Computed values

GGA-PBEsol predicts that tetragonal BaLaTi2O5 (No. 123) has a V/N of 13.2 Å3/atom.
PET-MAD-S 1.6 (machine-learned potential) gives trigonal LiBiF6 (lithium hexafluorobismuthate) (No. 149) a V/N of 13.0 Å3/atom. In experiments on LiBiF6 (R-3), the volume is 13.55 Å³/atom (diffraction).